According to MACE-MPA-0 (machine-learned potential), Ag2PbSiTe4 (I-42m) has a modulus of rigidity (Hill average) of 6.89 GPa, an E_VRH of 19.20 GPa, an elastic modulus C11 of 53.78 GPa, an elastic modulus C12 of 34.15 GPa, an elastic modulus C13 of 25.73 GPa and an elastic modulus C33 of 26.25 GPa.
At the PET-OMAD-S (machine-learned potential) level, MgPtGa3 (I4mm) shows a modulus of rigidity (Hill average) of 27.00 GPa, an E_VRH of 72.95 GPa, an elastic modulus C11 of 94.33 GPa, an elastic modulus C12 of 80.20 GPa, an elastic modulus C13 of 50.01 GPa and an elastic modulus C33 of 200.8 GPa.
At the PBEsol level, Cu2SnS2Se (Imm2) shows a modulus of rigidity (Hill average) of 27.15 GPa, an E_VRH of 72.58 GPa, a Poisson's ratio (Voigt–Reuss–Hill average) of 0.337, a longitudinal wave speed cL in a polycrystal of 4.585 km s⁻¹, a transverse wave speed cT in a polycrystalline solid of 2.275 km s⁻¹ and a Debye temperature derived from elastic moduli of 277.6 K.
At the rVV10 level, Ti2Sn3S7Se3 (P3m1) shows a modulus of rigidity (Hill average) of 20.51 GPa, an E_VRH of 52.03 GPa, an elastic modulus C11 of 114.8 GPa, an elastic modulus C12 of 33.30 GPa, an elastic modulus C13 of 15.34 GPa and an elastic modulus C33 of 36.72 GPa.
According to PET-OMat-S (machine-learned potential), W2Ge3 (I4/mmm) has a modulus of rigidity (Hill average) of 65.16 GPa, an E_VRH of 173.7 GPa, an elastic modulus C11 of 260.4 GPa, an elastic modulus C12 of 139.5 GPa, an elastic modulus C13 of 115.7 GPa and an elastic modulus C33 of 300.5 GPa.
At the PBEsol level, ordered In0.4Ga0.6As0.2Sb0.8 (R3m) shows a modulus of rigidity (Hill average) of 25.87 GPa, an E_VRH of 66.14 GPa, an elastic modulus C11 of 87.14 GPa, an elastic modulus C12 of 32.76 GPa, an elastic modulus C13 of 27.87 GPa and an elastic modulus C33 of 95.89 GPa.
According to MACE-MPA-0 (machine-learned potential), FePt4 (I4/m) has a modulus of rigidity (Hill average) of 85.15 GPa, an E_VRH of 228.6 GPa, an elastic modulus C11 of 337.0 GPa, an elastic modulus C12 of 180.2 GPa, an elastic modulus C13 of 206.7 GPa and an elastic modulus C33 of 313.8 GPa.
At the r2SCAN level, Ga3BNP3 (Amm2) shows a modulus of rigidity (Hill average) of 82.32 GPa, an E_VRH of 200.9 GPa, a Poisson's ratio (Voigt–Reuss–Hill average) of 0.220, an empirically estimated Vickers hardness of 12.43 GPa, a longitudinal wave speed cL in a polycrystal of 7.274 km s⁻¹ and a transverse wave speed cT in a polycrystalline solid of 4.356 km s⁻¹.
At the PET-MAD-S 1.6 (machine-learned potential) level, TiMoAl (P63/mmc) shows a modulus of rigidity (Hill average) of 73.42 GPa, an E_VRH of 190.0 GPa, an elastic modulus C11 of 284.5 GPa, an elastic modulus C12 of 131.3 GPa, an elastic modulus C13 of 40.44 GPa and an elastic modulus C33 of 389.4 GPa.
At the PET-OMat-S (machine-learned potential) level, Ag2SnSeTe2 (Cmc21) shows a modulus of rigidity (Hill average) of 11.34 GPa, an E_VRH of 30.96 GPa, a Poisson's ratio (Voigt–Reuss–Hill average) of 0.365, a longitudinal wave speed cL in a polycrystal of 3.057 km s⁻¹, a transverse wave speed cT in a polycrystalline solid of 1.410 km s⁻¹ and a Debye temperature derived from elastic moduli of 148.3 K.
According to PET-OMAD-S (machine-learned potential), PbSi4C3Ge2 (Cm) has a modulus of rigidity (Hill average) of 66.52 GPa, an E_VRH of 168.6 GPa, a Poisson's ratio (Voigt–Reuss–Hill average) of 0.268, a longitudinal wave speed cL in a polycrystal of 6.192 km s⁻¹, a transverse wave speed cT in a polycrystalline solid of 3.487 km s⁻¹ and a Debye temperature derived from elastic moduli of 466.2 K.
At the PET-OMat-S (machine-learned potential) level, CaSc2Ir3 (P4/mmm) shows a modulus of rigidity (Hill average) of 52.19 GPa, an E_VRH of 137.2 GPa, an elastic modulus C11 of 185.5 GPa, an elastic modulus C12 of 95.30 GPa, an elastic modulus C13 of 94.81 GPa and an elastic modulus C33 of 167.3 GPa.
According to r2SCAN, Ti8MgCd3 (C2/m) has a modulus of rigidity (Hill average) of 38.80 GPa, an E_VRH of 102.2 GPa, a highest zone-center phonon frequency of the computed cell of 303.7 1/cm, a ΔE_mix vs. I4/mmm Ti2Mg and I4/mmm Ti2Cd of -9.805 meV per atom, a Poisson's ratio (Voigt–Reuss–Hill average) of 0.317 and a longitudinal wave speed cL in a polycrystal of 5.061 km s⁻¹.
According to PET-OMAD-S (machine-learned potential), Cu3NbSeTe3 (R3m) has a modulus of rigidity (Hill average) of 20.07 GPa, an E_VRH of 50.59 GPa, an elastic modulus C11 of 68.64 GPa, an elastic modulus C12 of 25.21 GPa, an elastic modulus C13 of 20.80 GPa and an elastic modulus C33 of 50.28 GPa.
At the PET-OMAD-S (machine-learned potential) level, AgCuAl2O4 (P-6m2) shows a modulus of rigidity (Hill average) of 70.12 GPa, an E_VRH of 185.2 GPa, an elastic modulus C11 of 294.9 GPa, an elastic modulus C12 of 81.68 GPa, an elastic modulus C13 of 79.77 GPa and an elastic modulus C33 of 521.4 GPa.
At the MACE-MPA-0 (machine-learned potential) level, Cd3Ga3Sb3SeS2 (Cm) shows a modulus of rigidity (Hill average) of 19.37 GPa, an E_VRH of 50.92 GPa, a highest zone-center phonon frequency of the computed cell of 258.6 1/cm, a ΔE_mix vs. R3m CdGaSbSe and R3m CdGaSbS of -1.659 meV per atom, a Poisson's ratio (Voigt–Reuss–Hill average) of 0.315 and a longitudinal wave speed cL in a polycrystal of 3.748 km s⁻¹.
At the PBEsol level, In6P3As2Sb (Pmm2) shows a modulus of rigidity (Hill average) of 26.85 GPa, an E_VRH of 69.77 GPa, a Poisson's ratio (Voigt–Reuss–Hill average) of 0.299, an empirically estimated Vickers hardness of 4.055 GPa, a longitudinal wave speed cL in a polycrystal of 4.222 km s⁻¹ and a transverse wave speed cT in a polycrystalline solid of 2.261 km s⁻¹.
According to PET-OMAD-S (machine-learned potential), wurtzite-derived Mg2PN3 has a modulus of rigidity (Hill average) of 80.12 GPa, an E_VRH of 204.6 GPa, a Poisson's ratio (Voigt–Reuss–Hill average) of 0.277, a longitudinal wave speed cL in a polycrystal of 9.145 km s⁻¹, a transverse wave speed cT in a polycrystalline solid of 5.080 km s⁻¹ and a Debye temperature derived from elastic moduli of 761.1 K.
According to MACE-MPA-0 (machine-learned potential), Y2SbSe (P4/mmm) has a modulus of rigidity (Hill average) of 37.33 GPa, an E_VRH of 93.14 GPa, an elastic modulus C11 of 104.9 GPa, an elastic modulus C12 of 61.03 GPa, an elastic modulus C13 of 14.54 GPa and an elastic modulus C33 of 163.9 GPa.
According to MACE-MPA-0 (machine-learned potential), RbBa2AgBr6 (R3) has a modulus of rigidity (Hill average) of 3.30 GPa, an E_VRH of 9.28 GPa, an elastic modulus C11 of 23.74 GPa, an elastic modulus C12 of 16.27 GPa, an elastic modulus C13 of 14.35 GPa and an elastic modulus C33 of 16.40 GPa.
At the PBEsol level, CdTe (pressure: 2 GPa) shows a modulus of rigidity (Hill average) of 12.98 GPa, an E_VRH of 35.88 GPa, an elastic modulus C11 of 61.03 GPa, an elastic modulus C12 of 45.71 GPa and an elastic modulus C44 of 18.48 GPa. In experiments on CdTe (F-43m) at ambient pressure, the shear modulus is 14 GPa (polycrystal, 298 K). In experiments on CdTe (cubic, F-43m) at ambient pressure, the C44 is 20.4 GPa. In experiments on CdTe (zincblende, F-43m) at ambient pressure, the Young's modulus is 37 GPa, the C11 is 53.51 GPa (298 K) and the C12 is 36.81 GPa (298 K).
At the PET-OMat-S (machine-learned potential) level, Sr3Ag2Mg2P4 (P-3m1) shows a modulus of rigidity (Hill average) of 36.16 GPa, an E_VRH of 88.98 GPa, an elastic modulus C11 of 117.6 GPa, an elastic modulus C12 of 38.63 GPa, an elastic modulus C13 of 27.92 GPa and an elastic modulus C33 of 81.69 GPa.
According to PET-OMat-S (machine-learned potential), VWCN (P3m1) has a modulus of rigidity (Hill average) of 230.1 GPa, an E_VRH of 562.6 GPa, an elastic modulus C11 of 639.4 GPa, an elastic modulus C12 of 171.0 GPa, an elastic modulus C13 of 154.7 GPa and an elastic modulus C33 of 816.8 GPa.
At the PET-MAD-S 1.6 (machine-learned potential) level, SrCa2PbTeSe3 (Pm) shows a modulus of rigidity (Hill average) of 28.29 GPa, an E_VRH of 70.33 GPa, a highest zone-center phonon frequency of the computed cell of 222.3 1/cm, a ΔE_mix vs. P2/m SrCa2PbTe4 and P2/m SrCa2PbSe4 of 20.95 meV per atom, a Poisson's ratio (Voigt–Reuss–Hill average) of 0.243 and a longitudinal wave speed cL in a polycrystal of 4.019 km s⁻¹.
At the PBEsol level, Hf2TiRu3Fe3Ge3 (Imm2) shows a modulus of rigidity (Hill average) of 106.7 GPa, an E_VRH of 277.0 GPa, a highest zone-center phonon frequency of the computed cell of 285.0 1/cm, a ΔE_mix vs. F-43m TiRuFeGe and F-43m HfRuFeGe of 5.936 meV per atom, a Poisson's ratio (Voigt–Reuss–Hill average) of 0.298 and a longitudinal wave speed cL in a polycrystal of 5.759 km s⁻¹.
At the PBEsol level, SrLaAgS3 (C2/m) shows a modulus of rigidity (Hill average) of 26.85 GPa, an E_VRH of 69.57 GPa, a highest zone-center phonon frequency of the computed cell of 296.9 1/cm, a Poisson's ratio (Voigt–Reuss–Hill average) of 0.296, a longitudinal wave speed cL in a polycrystal of 4.325 km s⁻¹ and a transverse wave speed cT in a polycrystalline solid of 2.330 km s⁻¹.
At the LDA level, MgO shows a modulus of rigidity (Hill average) of 136.8 GPa, an E_VRH of 325.0 GPa, an elastic modulus C11 of 328.2 GPa, an elastic modulus C12 of 95.75 GPa and an elastic modulus C44 of 152.6 GPa. Experimentally, it has a shear modulus of 131 GPa (periclase, 298 K, isotropic aggregate (VRH)), a Young's modulus of 300 GPa (rock-salt), a C11 of 297.9 GPa (rock salt, single crystal, 300 K, Brillouin light scattering with XRD), a C12 of 95.3 GPa (periclase, single crystal, 298 K) and a C44 of 155 GPa (cubic, single crystal, 298 K).
According to MACE-MPA-0+D3(BJ) (machine-learned potential), ZrOHI (R-3m) has a modulus of rigidity (Hill average) of 19.76 GPa, an E_VRH of 51.38 GPa, an elastic modulus C11 of 177.8 GPa, an elastic modulus C12 of 65.77 GPa, an elastic modulus C13 of 1.33 GPa and an elastic modulus C33 of 34.29 GPa.
According to PET-OMAD-S (machine-learned potential), BeAg2IBr3 (Cm) has a modulus of rigidity (Hill average) of 4.22 GPa, an E_VRH of 11.68 GPa, a highest zone-center phonon frequency of the computed cell of 482.2 1/cm, a ΔE_mix vs. I-42m BeAg2I4 and I-42m BeAg2Br4 of -0.592 meV per atom, a Poisson's ratio (Voigt–Reuss–Hill average) of 0.384 and a longitudinal wave speed cL in a polycrystal of 2.178 km s⁻¹.
At the PBEsol level, ordered Cd0.2Hg0.8S (Imm2) shows a modulus of rigidity (Hill average) of 16.11 GPa, an E_VRH of 44.39 GPa, a Poisson's ratio (Voigt–Reuss–Hill average) of 0.378, a longitudinal wave speed cL in a polycrystal of 3.404 km s⁻¹, a transverse wave speed cT in a polycrystalline solid of 1.509 km s⁻¹ and a Debye temperature derived from elastic moduli of 172.8 K.
At the PET-OMAD-S (machine-learned potential) level, In2GaNAs2 (Imm2) shows a modulus of rigidity (Hill average) of 31.95 GPa, an E_VRH of 83.71 GPa, a Poisson's ratio (Voigt–Reuss–Hill average) of 0.310, an empirically estimated Vickers hardness of 4.825 GPa, a longitudinal wave speed cL in a polycrystal of 4.398 km s⁻¹ and a transverse wave speed cT in a polycrystalline solid of 2.308 km s⁻¹.
At the SevenNet-0 (machine-learned potential) level, LaZnSn2 (P4/nmm) shows a modulus of rigidity (Hill average) of 9.69 GPa, an E_VRH of 27.27 GPa, an elastic modulus C11 of 72.20 GPa, an elastic modulus C12 of 49.48 GPa, an elastic modulus C13 of 41.48 GPa and an elastic modulus C33 of 49.78 GPa.